Simulation summary

Calculations on hexagonal CuNiPt$_{2}$ [No. 187] with LDA (remark: doubtful: it includes the strain energy of another functional's geometry) yield a ΔE$_{f}$ of 0.01 eV per atom.
With PBEsol, we obtain for wurtzite gallium arsenide [No. 186] an isotropic aggregate V$_{P}$ of 4.889 km/s, an aggregate shear-wave velocity V$_{S}$ of 2.842 km/s and a Debye temperature (elastic) of 331.7 K. In experiments on GaAs (F-43m), the longitudinal speed of sound is 5.24 km/s and the transverse speed of sound is 3.35 km/s (single crystal, 300 K, piezoelectrically active shear mode). In experiments on GaAs (zincblende, F-43m), the Debye temperature is 355 K.
Calculations on K4ZnCSe [R3m] with PET-OMat-S (machine-learned potential) yield a B$_{0}$ of 16 GPa.
With HSE06@PBE, we obtain for rhombohedral Na$_{3}$SbSeS$_{3}$ [No. 160] a theoretical energy band gap of 2.81 eV.
Calculations on monoclinic Sc$_{2}$BAl$_{3}$N$_{6}$ [No. 8] with PBEsol yield a static dielectric constant of 12.5.
Calculations on monoclinic GeSi$_{3}$O$_{8}$ [No. 12] (under 6 GPa pressure) with PBEsol yield a theoretical energy band gap of 4.12 eV.
With PBE, we obtain for CuBr2 [P21/c] an average nearest-neighbor distance of 2.437 Å, a lattice parameter b of 5.965 Å, a unit-cell edge length c of 6.637 Å, a lattice angle β of the conventional cell of 117.3 deg and an average Br-site bond length (2 nearest neighbors) of 2.469 Å.
With PBE+U, we obtain for orthorhombic NiSnSbF$_{7}$ [No. 63] a ΔE$_{f}$ of -2.14 eV per atom.
Calculations on orthorhombic NbTiSi$_{4}$ [No. 22] (uniaxial strain ∥ [001]: -0.75%) with PBEsol yield a volume of 14.0 Å³ per atom.
With PBE, we obtain for trigonal SnSi$_{5}$C$_{6}$ [No. 156] ((0001) plane strained biaxially by +1.5%) a volume of 11.7 Å³ per atom.
With PBEsol, we obtain for LiSbS2 [C2/c] (+1.6% uniaxial strain along [010]) (remark: doubtful) a shortest bond length from Sb to its first coordination sphere of 2.559 Å and a longest Sb bond length in the first coordination shell of 2.853 Å.
Calculations on a sheet of CaH2O2 (on the lattice of CdH2O2) with LDA+U yield an E$_{vac}$ − E$_{CBM}$ of 1.35 eV.
Calculations on PbSiP2 [P3m1] (+1.6% biaxial strain in the (0001) plane) with GW (G0W0@PBE) yield a theoretical smallest direct gap of 1.232 eV.
With LDA, we obtain for cubic CsAu (cesium auride) [No. 221] (remark: doubtful) a static dielectric constant of 9.9.
Calculations on Ga2AlAs3 [Cc] with GFN1-xTB (tight binding) yield a modulus of rigidity (Hill average) of 27.97 GPa, a Young's modulus (Voigt–Reuss–Hill average) of 72.42 GPa, a max. Γ phonon freq. (computed cell) of 327.4 cm-1 and a configurational energy (Imm2 ordering taken as zero) of -0.087 meV atom⁻¹.
With PBEsol, we obtain for rhombohedral YAlO$_{3}$ (yttrium orthoaluminate) [No. 155] (under 8 GPa pressure) (remark: without LO-TO splitting) an ω$_{max}$(Γ) of 732 cm-1.
With LDA+U, we obtain for monoclinic NaKH$_{2}$Te$_{2}$ [No. 6] an electron effective mass m* of 0.27 m0.
With LDA, we obtain for monoclinic ordered PbS0.25Se0.25Te0.5 [C2/m] (+0.75% uniaxial deformation along [100]) an a-axis length of 14.55 Å, a lattice parameter b of 4.349 Å, a unit-cell edge length c of 7.543 Å, a crystallographic density D$_{x}$ of 8.447 g/cm3, an average nearest-neighbor distance of 3.025 Å and a shortest bond length from S to its first coordination sphere of 2.961 Å.
Calculations on zinc-blende indium arsenide [No. 216] (uniaxial strain ∥ [111]: +2%) with PBE yield a volume of 30.2 Å³ per atom. Experiment gives unstrained InAs (F-43m) a volume of 27.79 Å³/atom (diffraction).
Calculations on trigonal ScLiS$_{2}$ [No. 156] with PBE yield a volume of 22.7 Å³ per atom.
Calculations on cubic Ga$_{2}$AgLi [No. 225] with r2SCAN yield a D(E) averaged from about 0.2 eV below to about 0.2 eV above E$_{F}$ of 0.277 states/eV per atom and a mean Fermi speed of 12.19 10⁵ m/s.
With HSE06, we obtain for monoclinic TeMoO$_{6}$ [No. 11] (constrained to the WMoO$_{6}$ lattice) a theoretical energy band gap of 0.00 eV.
With MACE-MPA-0 (machine-learned potential), we obtain for rhombohedral ZnCdS$_{2}$ [No. 160] a volume of 23.1 Å³ per atom.
Calculations on monoclinic YLaNa$_{2}$O$_{4}$ [No. 12] (uniaxial strain ∥ [100]: -1%) with r2SCAN yield a longest La bond length in the first coordination shell of 2.436 Å and an average transverse strain of 0.112 %.
Calculations on monoclinic MoTiSi$_{4}$ [No. 11] with r2SCAN yield a ΔE$_{f}$ of -0.31 eV per atom.
With CHGNet 0.3.0 (machine-learned potential), we obtain for MnZn [Pm-3m] (remark: not the ground state) a volume of 14.0 Å³ per atom. Experimentally, it has a volume of 14.47 Å³/atom (diffraction).
Calculations on monoclinic NiRuGeSi [No. 4] (uniaxial strain ∥ [010]: +0.5%) with PBE yield an E$_{strained}$ − E$_{unstrained}$ of 0.165 meV atom⁻¹ and a uniaxial stress σ (positive in tension) of 0.788 GPa.
Calculations on rhombohedral GaInSc$_{2}$O$_{6}$ [No. 146] (sheared by +3% between the [0001] and [11$\bar{2}$0] axes) with PBEsol yield an E$_{strained}$ − E$_{unstrained}$ of 2.445 meV atom⁻¹ and a shear component of the stress tensor of 2.307 GPa.
Calculations on monoclinic V$_{3}$MoO$_{8}$ [No. 12] (+1.5% biaxial (001) strain at constant perpendicular cell length) with r2SCAN yield a D(E) averaged from about 0.4 eV below to about 0.4 eV above E$_{F}$ of 0.424 states/eV per atom, a near-E$_{F}$ spin polarization of 95.89 %, a largest atomic spin magnetic moment of 1.260 μB and an average in-plane stress (tensile positive) of 7.437 GPa.
With PBEsol, we obtain for Rb2SbNbO6 [Fm-3m] (remark: doubtful) a directional harmonic mean hole mass ⟨1/m$_{h}$*⟩⁻¹ of 1.302 m0.
Calculations on ScIn2AlO6 [R3] with vdW-DF2 yield an electron effective mass m* of 0.35 m0.
With HSEsol, we obtain for trigonal GaScN$_{2}$ [No. 156] a theoretical smallest direct gap of 3.493 eV.